{"compound": "BaZrO3", "space_group": "I4/mcm", "system": "(100) surface, 6.0 Å film", "method": "r2SCAN+D3(BJ)-ATM", "surface formation energy [J/m2]": 1.26}
{"compound": "TaMo₂", "space_group": "Fmmm, no. 69", "system": "(100) surface plane, 6.3 Å slab", "method": "PBEsol", "surface formation energy [J/m2]": 3.68}
{"compound": "Ta₂Nb₃VN₆", "space_group": "P3, no. 143", "method": "MACE-MPA-0 (machine-learned potential)", "incompressibility [GPa]": 260}
{"compound": "4H-Cu", "system": "(0001) surface plane, 14.5 Å slab", "experimental value": "Cu (Fm-3m): mean surface energy 1.65 J/m² (solid-vapour)", "method": "MS2", "remark": "doubtful: it includes the strain energy of another functional's geometry", "surface formation energy [J/m2]": 1.69}
{"compound": "ordered CdS₀.₅Se₀.₃₇₅Te₀.₁₂₅", "space_group": "Pm, no. 6", "method": "PBE", "calculated E_g [eV]": 0.18}
{"compound": "Ce2O3", "space_group": "P-3m1", "method": "revPBE", "near-Fermi-level density of states (DOS, window half-width ≈ 0.2 eV) [states/eV per atom]": 1.885, "near-E_F spin polarization [%]": 96.81, "maximum site-projected spin moment [Bohr magnetons]": 0.825}
{"compound": "AgP₂", "space_group": "P2₁/c, no. 14", "experimental value": "volume 18.76 Å³/atom (diffraction)", "method": "MACE-MPA-0+D3(BJ) (machine-learned potential)", "volume [Å³/atom]": 17.9}
{"compound": "cubic CuSe₂", "experimental value": "CuSe2 (Pnnm): volume 19.43 Å³/atom (diffraction)", "method": "PET-OMat-S (machine-learned potential)", "volume [Å³/atom]": 19.4}